{"compound": "Rb2WO4", "space_group": "#227", "method": "DFT (r2SCAN)", "magnetic moment per atom [μB/atom]": 0.00}
{"compound": "Sr2YN2", "space_group": "P-3m1", "method": "DFT (PBEsol)", "cell volume per atom [Å³/atom]": 21.7}
{"compound": "Pb2SnF6", "space_group": "#14", "method": "r2SCAN, of the electrons alone, at long wavelengths", "birefringence Δn": 0.043, "n": 1.848}
{"compound": "LiH", "space_group": "#194", "system": "carriers: holes", "method": "PBEsol, with the gap widened to HSE06's", "high-frequency dielectric constant with the band gap corrected to the HSE06 value": 3.3, "static relative permittivity εr with the bandgap opened to match HSE06": 9.7}
{"compound": "AgBe3AlS5", "space_group": "#156", "method": "DFT (r2SCAN)", "magnetic moment per atom [μB/atom]": 0.00}
{"compound": "GeSbTe2Cl", "space_group": "R3m", "method": "an independent-particle absorption spectrum (r2SCAN+rVV10, shifted to HSE06's gap)", "maximum theoretical power conversion efficiency (PCE) of a solar absorber layer 100 nm thick [%]": 29.8, "Δn(589 nm)": 0.688, "refractive index at 589 nm": 5.85, "computed energy of the absorption threshold above the fundamental gap [eV]": 0.07}
{"compound": "TiRe2Al", "space_group": "#225", "method": "BEEF-vdW", "formation energy per atom [eV per atom]": -0.18}
{"compound": "Cs3BiBr6", "space_group": "#15", "method": "r2SCAN+rVV10", "static relative permittivity": 9.3}
{"compound": "RbVMoO6", "space_group": "#1", "method": "r2SCAN, of the electrons alone, at long wavelengths", "n": 2.175, "birefringence Δn": 0.198}
{"compound": "Ca2NH", "space_group": "#166", "system": "gap: HSE06, wavelength: 589, thickness: 500", "method": "DFT (r2SCAN)", "computed Kane parameter Ep for the transition across the lowest direct bandgap [eV]": 0.02}
{"compound": "BaH2TeO2F4", "space_group": "#31", "method": "DFT (r2SCAN)", "remark": "without LO-TO splitting", "highest optical phonon frequency at Γ [cm-1]": 3549}
{"compound": "CaGa2Cl6", "space_group": "#148", "method": "r2SCAN+rVV10", "density [g/cc]": 2.53, "ΔE vs. competing phases [meV atom⁻¹]": -1, "E_coh [eV per atom]": 3.57}
{"compound": "WReTe2", "space_group": "#6", "method": "r2SCAN+rVV10", "maximum plasma frequency [eV]": 2.90, "ωp,max/ωp,mid": 3.6}
{"compound": "Na5SiP3", "space_group": "#12", "method": "DFT (r2SCAN)", "density [g/cc]": 2.08, "ΔE vs. competing phases [meV atom⁻¹]": 29, "E_coh [eV per atom]": 2.76}
{"compound": "BeGeN2", "space_group": "P-4m2", "method": "hybrid DFT (HSE06)", "computed band gap [eV]": 4.36, "expt.": "BeGeN2 (Pmc21): band gap 4.9 eV (powder, diffuse reflectance)"}
{"compound": "PSBr", "space_group": "P21/c", "method": "the Bethe-Salpeter equation (on r2SCAN's bands)", "total oscillator strength f_tot of the first bright exciton [per nm³]": 0.58, "exciton singlet–triplet splitting [meV]": 310.2, "oscillator strength of the first bright exciton along its strongest polarization direction [per nm³]": 1.7, "BSE binding energy of the lowest singlet exciton [eV]": 0.650, "splitting between the lowest singlet and the lowest bright exciton [meV]": 78}
{"compound": "Y2NbRu3", "space_group": "Cmmm", "method": "DFT (r2SCAN)", "computed band gap [eV]": 0.00}
{"compound": "RuBe2", "space_group": "#227", "method": "DFT (r2SCAN)", "density [g/cc]": 6.94, "ΔE vs. competing phases [meV atom⁻¹]": 72, "E_coh [eV per atom]": 4.99, "density of states at the Fermi energy [per eV per atom]": 0.38}
{"compound": "BaSr2Br5Cl", "space_group": "#38", "method": "DFT (r2SCAN)", "magnetic moment per atom [μB/atom]": 0.00}
{"compound": "Zr5CdPb3", "space_group": "#193", "method": "PBEsol, at 300 K with vibrations", "V(300 K) from PBEsol including phonons [Å³/atom]": 22.28}
{"compound": "Ba2YAsO6", "space_group": "#225", "method": "DFT (PBEsol)", "density [g/cc]": 6.54}
{"compound": "Rb2AgAs", "space_group": "#63", "method": "mBJ", "computed offset of the smallest direct gap above Eg from the modified Becke–Johnson (mBJ) potential [eV]": 0.00}
{"compound": "Na2Hg3PbBi4", "space_group": "P4/mmm", "method": "r2SCAN+rVV10", "magnetic moment per atom [μB/atom]": 0.00}
{"compound": "LiNiRuGe", "space_group": "P4/nmm", "method": "DFT (r2SCAN)", "formation energy per atom [eV per atom]": -0.25}
{"compound": "L21 LuAu2In", "method": "anisotropic Eliashberg theory in PBEsol", "superconducting transition temperature from anisotropic Eliashberg theory [K]": 1.2}
{"compound": "antifluorite Rb2O", "method": "DFT (r2SCAN)", "maximum eigenvalue of the hole effective-mass tensor [m₀]": 4.31, "VB1–VB2 splitting at the VBM [eV]": 0.00, "smallest vertical gap to the next band up among states near the conduction band edge [eV]": 3.08, "smallest separation ΔE_min to the next band for near-edge hole states [eV]": 0.00}
{"compound": "CuScS2", "space_group": "P3m1", "method": "DFT (r2SCAN)", "static relative permittivity": 18.1}
{"compound": "CaSmCuCoO6", "space_group": "#8", "method": "DFT (r2SCAN)", "cell volume per atom [Å³/atom]": 10.6}
{"compound": "Tc2RhSi2", "space_group": "I4/mmm", "method": "linear response in r2SCAN", "electron-phonon coupling constant λ (r2SCAN)": 0.97}
{"compound": "La2Si6O15", "space_group": "#167", "method": "DFT (r2SCAN)", "formation energy per atom [eV per atom]": -3.21}
{"compound": "Na3TbTl4", "space_group": "#119", "method": "PBEsol, Reuss's bound at 300 K", "PBEsol Reuss bulk modulus KR at room temperature [GPa]": 30.7}
{"compound": "C14 Laves phase Mg2Cu3Si", "method": "r2SCAN, for the best-conducting or the mean polarisation", "remark": "above a zero of ε1 at 1.25 eV that is too damped to count", "energy of the first plasmon for the polarisation of highest conductivity or averaged over polarisations [eV]": 16.07}